Simulation summary

C4N5Se3 [P-1], at 4.5 GPa / rVV10 / calculated band gap 0.00 eV
Cu2HgGeS3Se [Cm] / DFT-PBEsol / atomic volume 20.4 A^3/atom
Pt2NiPdS8 [P-1] / MACE-MPA-0 (machine-learned potential) (remark: doubtful: it includes the strain energy of another functional's geometry) / formation energy -0.24 eV per atom
1T-NbSe2, -2.4% [1-100] uniaxial strain / r²SCAN+rVV10+SOC / near-Fermi-level density of states (DOS, window half-width ≈ 0.2 eV) 0.550 states/eV per atom / mean Fermi velocity ⟨vF⟩ 4.845 10⁵ m/s
Ta5Sb [P2/m] / DFT-r2SCAN / shortest interatomic distance involving Ta 2.846 Å
AgHgCdSiS4 [I-4] / MS2 / near-Fermi-level density of states (DOS, window half-width ≈ 0.2 eV) 0.552 states/eV per atom
C4H8N3O4P [P1], at 1.5 GPa / HSE06+D3 / a-axis length 4.500 Å / b-axis length 6.171 Å / lattice parameter c 6.449 Å / density ρ 1.833 g/cm³ / mean NN distance 1.154 Å / d_min(P–first shell) 1.389 Å [experiment: C4H8N3O4P (P1): a = 4.562, b = 6.474, c = 6.593 Å (single crystal, 293 K, single-crystal X-ray diffraction, on the paper's own axes)]
Mg2TiPN4 [Fmm2] / MACE-MPA-0 (machine-learned potential) / formation energy -0.95 eV per atom
TaNbC2 [P-6m2] / optB88-vdW (remark: doubtful) / mean Fermi velocity ⟨vF⟩ 4.420 10⁵ m/s
Sr2UNiO6 [Fm-3m] / DFT-r2SCAN (remark: doubtful) / hole conductivity effective mass (directional harmonic mean) 1.555 m₀
MgCdTe2 [P-4m2] / DFT-PBEsol / bulk elastic modulus 39 GPa
CrTi3P4 [P2/m] / PET-OMat-S (machine-learned potential) (remark: not the ground state) / lowest Γ-point phonon frequency excluding acoustic modes (imaginary reported as negative) 61.89 cm⁻¹
Ni8Ag [I4/mmm] / DFT-r2SCAN / calculated band gap 0.00 eV
Cr2Ir [Cmcm] / optB88-vdW (remark: doubtful: the average over energy may be far from the value at the Fermi level itself, and can even change the other way) / near-Fermi-level density of states (DOS, window half-width ≈ 0.2 eV) 1.124 states/eV per atom
FeSc2Si2 [Immm] / TM (remark: doubtful: it includes the strain energy of another functional's geometry) / formation energy -0.79 eV per atom
MoRh6Sn [P4/mmm], biaxially strained by -2% in the (001) plane / DFT-r2SCAN / atomic volume 14.3 A^3/atom
Cu3Ga [Pm-3m] / DFT-HSE06 / bulk elastic modulus 124 GPa
MgInSnSb [P4mm] / SevenNet-l3i5 (machine-learned potential) / lowest Γ-point phonon frequency excluding acoustic modes (imaginary reported as negative) 18.84 cm⁻¹
alpha-PbO2-type GeO2, under biaxial strain of -3% in the (010) plane, other dimensions fixed / DFT-PBEsol / ΔE vs. the undeformed cell 33.23 meV per atom / average in-plane stress (tensile positive) -19.88 GPa
LiHSe [Cc] / PET-OMAD-S (machine-learned potential) / formation energy -0.64 eV per atom
Nb4Mo2Si3Ge [Imma] / DFT-PBEsol / formation energy -0.55 eV per atom
V8Re [I4/mmm] / DFT-r2SCAN / C33 354.2 GPa / C44 39.67 GPa / Poisson's ratio νH in the Hill approximation 0.375 / isotropic aggregate VP 5.967 km s⁻¹ / S-wave velocity of the polycrystalline material 2.672 km s⁻¹ / Debye temperature from elastic constants 378.1 K
Tl6WO12 [R-3] / DFT-PBEsol / atomic volume 13.6 A^3/atom
RbBaRhF6 [F-43m] / WC / formation energy -2.61 eV per atom
ordered GeS0.75Se0.25 [Pmm2] / DFT (LDA) / calculated band gap 0.35 eV
CaAg4P2 [R-3m] / DFT-HSE06 (remark: doubtful: it includes the strain energy of another functional's geometry) / formation energy -0.29 eV per atom
TiMo3W2PtIr [Pm] / DFT-HSE06 / atomic volume 15.3 A^3/atom
CoSnF6 [I4/m], ↑↓↑↓ spin stacking of (101) planes / DFT-PBEsol (remark: doubtful: the cells may differ in a second way, such as a distortion that only some of them made, so their differences needn't come from the stated change) / energy difference ΔE relative to the calculation started from ferromagnetic (FM) order -231.3 meV per Co atom
Ba2Pd2SeS3 [Ima2] / DFT-HSE06 / atomic volume 26.7 A^3/atom
MoPt4Ni3 [I4/mmm], at 1.5 GPa / DFT-r2SCAN / near-Fermi-level density of states (DOS, window half-width ≈ 0.2 eV) 1.273 states/eV per atom
GeH3Cl [Cmc2_1], at 1 GPa / rev-vdW-DF2 / average electron effective mass 0.50 m₀
Ta4SnC2As [P-6m2], biaxially strained by +2.4% in the (0001) plane / r²SCAN-L / near-Fermi-level density of states (DOS, window half-width ≈ 0.2 eV) 0.342 states/eV per atom